{"formula": "CsCl-type MnV(1 1 0) surface", "case": "4.1 Å slab", "xc": "DFT (PBEsol)", "remark": "doubtful", "WF [eV]": 4.6}
{"formula": "Al3NiRu2(0 1 0) surface", "sg": "Cmmm, No. 65", "case": "12.3 Å slab", "xc": "DFT (PBEsol)", "surface energy per unit area [J/m2]": 2.5}
{"formula": "skippenite (Bi2Se2Te)", "sg": "R-3m", "case": "sheet, 2 layers", "xc": "HSE06@PBE", "conduction band minimum below the vacuum level [eV]": 4.6}
{"formula": "ZrPt3Si4", "sg": "Pm", "case": "neutral Pt-on-Si antisite (site 4 of 4), 32-atom cell, from the pure elements", "xc": "DFT (PBE)", "formation energy E_f [eV]": 0.0}
{"formula": "Al2GaScO6", "sg": "R3, No. 146", "case": "neutral Al on the Ga site, periodic cell with 40 atoms", "xc": "DFT (PBEsol)", "mean radial shift ⟨Δr⟩ of the defect's first neighbours (negative if inward) [Å]": -0.052, "maximum change in position of a host atom [Å]": 0.065}
{"formula": "C-type scandia", "case": "neutral Sc self-interstitial, periodic cell with 40 atoms", "xc": "HSEsol", "calculated largest spacing between adjacent energy levels near the Fermi level [eV]": 4.429, "calculated electronic gap between occupied and empty levels [eV]": 0.000, "maximum spin magnetic moment on a single atom [μ_B]": 0.188, "measured": "undoped Sc2O3 (Ia-3): band gap = 5.9 eV (single crystal)"}
{"formula": "ZrSiS (zirconium silicon sulfide)", "sg": "P4/nmm, No. 129", "case": "(1 0 0) face, 5.3 Å slab", "xc": "r2SCAN meta-GGA", "WF [eV]": 4.4}
{"formula": "InN (indium nitride)", "xc": "B3LYP", "calculated electronic band gap [eV]": 0.9, "measured": "band gap = 0.7 eV (photoluminescence)"}
{"formula": "GaAl2N3", "sg": "Cm", "xc": "r2SCAN meta-GGA", "calculated largest spacing between adjacent energy levels near the Fermi level [eV]": 3.846, "calculated electronic gap between occupied and empty levels [eV]": 3.846, "measured": "GaAl2N3 (alloy, P63mc): band gap = 4.87 eV (film, optical transmittance and reflectance)"}
{"formula": "Pb2STe", "sg": "R-3m", "case": "(11-20) surface, 6.5 Å film", "xc": "DFT (PBEsol)", "WF [eV]": 4.4}
{"formula": "ordered Hf0.5Zr0.5S2", "sg": "P2/m, No. 10", "case": "two-dimensional crystal, 2 layers thick", "xc": "PBE+D3(BJ)", "average distance from each atom to its closest neighbor [Å]": 2.545, "geometric thickness (center to center of the outermost atoms) [Å]": 8.688, "average interlayer spacing [Å]": 5.767}
{"formula": "Si3GeO8", "sg": "P-4m2", "xc": "HSE06+D3(BJ)", "calculated electronic band gap [eV]": 6.5}
{"formula": "TaB", "sg": "Cmcm", "xc": "DFT (PBEsol)", "E_form [eV atom⁻¹]": -0.9}
{"formula": "SnCuO2", "sg": "P4mm", "case": "sheet, 4 layers", "xc": "PBE+D3(BJ)", "average distance from each atom to its closest neighbor [Å]": 2.025, "geometric thickness (center to center of the outermost atoms) [Å]": 14.48, "average interlayer spacing [Å]": 4.312}
{"formula": "MgLiH3", "sg": "R3c, No. 161", "case": "neutral Mg vacancy, periodic cell with 70 atoms", "xc": "r2SCAN meta-GGA", "total spin moment ms of the cell [μ_B]": 2, "maximum spin magnetic moment on a single atom [μ_B]": 0.136}
{"formula": "CsSeO4", "sg": "I41/amd, No. 141", "xc": "r2SCAN meta-GGA", "density of states within about 0.4 eV of the Fermi energy [states/eV per atom]": 0.807}
{"formula": "Zn2RuFe3Ge2", "sg": "I4mm, No. 107", "xc": "DFT (PBEsol)", "calculated electronic band gap [eV]": 0.0}
{"formula": "In5PAs4", "sg": "R3m", "xc": "DFT (PBEsol)", "softest optical mode frequency at q = 0 (negative if unstable) [cm⁻¹]": 31.22}
{"formula": "ordered Ga0.2Al0.8Sb", "sg": "Cm, No. 8", "xc": "DFT (PBE)", "lattice constant a [Å]": 14.61, "cell parameter along the b axis [Å]": 4.410, "lattice constant c [Å]": 10.79}
{"formula": "ReWSe4", "sg": "Cm, No. 8", "case": "two-dimensional crystal, 1 monolayer", "xc": "PBE+D3(BJ)", "energy of cleavage [J/m2]": 0.6}
{"formula": "WHfCN", "sg": "P3m1, No. 156", "case": "S substituting for N, x_S = 25%", "xc": "DFT (PBE)", "density of states within about 0.4 eV of the Fermi energy [states/eV per atom]": 0.347}
{"formula": "CuNi(0 0 1) surface", "sg": "P4/nmm, No. 129", "case": "14.1 Å slab", "xc": "WC", "WF [eV]": 4.6}
{"formula": "Ta4Nb2C2N", "sg": "P1", "xc": "DFT (PBE)", "density of states within about 0.4 eV of the Fermi energy [states/eV per atom]": 0.349}
{"formula": "ordered Mg0.75Zn0.25Se", "sg": "R-3m, No. 166", "xc": "PET-MAD-S 1.6 (machine-learned potential)", "second-order elastic constant C44 [GPa]": 34.89, "ν_VRH": 0.272, "polycrystalline longitudinal elastic wave velocity vl [km/s]": 5.018, "vt (polycrystal) [km/s]": 2.810, "θD^el [K]": 342.3}
{"formula": "Bi2Sb2STe5", "sg": "Cm", "case": "neutral Sb vacancy (site 1 of 2), 30-atom cell, from the pure elements", "xc": "PET-MAD-S 1.6+D3(BJ) (machine-learned potential)", "formation energy E_f [eV]": 2.0}
{"formula": "CaC2-type barium peroxide(1 1 0) surface", "case": "10.7 Å slab", "xc": "HSE06@PBE", "remark": "doubtful: the cell, or its vacuum, may be too small for this result", "calculated direct gap Eg,dir [eV]": 3.774}
{"formula": "TiAl (titanium aluminide)", "sg": "P-6m2, No. 187", "case": "(11-20) face, 7.1 Å slab", "xc": "r2SCAN meta-GGA", "remark": "doubtful: it includes the strain energy of another functional's geometry", "surface energy per unit area [J/m2]": 1.6}
{"formula": "HfSiO4", "sg": "I41/amd", "case": "(110) surface, 4.6 Å film", "xc": "PBE0@PBE", "calculated direct gap Eg,dir [eV]": 6.561}
{"formula": "h-gallium telluride", "case": "two-dimensional crystal, 2 layers thick", "xc": "PBE+D3(BJ)", "average distance from each atom to its closest neighbor [Å]": 2.561, "geometric thickness (center to center of the outermost atoms) [Å]": 13.38, "average interlayer spacing [Å]": 8.365}
{"formula": "Fe4Pt5Ni7", "sg": "Cmm2", "xc": "DFT (PBEsol)", "lattice constant a [Å]": 7.241, "cell parameter along the b axis [Å]": 7.414, "lattice constant c [Å]": 7.330}
{"formula": "PbGeSTe", "sg": "R3m, No. 160", "case": "In substituting for Pb, substitution level 1/7", "xc": "PET-MAD-S 1.6 (machine-learned potential)", "substitution energy [eV]": 0.3}
{"formula": "AlMnBi2O6", "sg": "R3, No. 146", "xc": "DFT (PBEsol)", "remark": "doubtful", "density of states within about 0.4 eV of the Fermi energy [states/eV per atom]": 0.222, "near-EF spin polarization [%]": 98.21}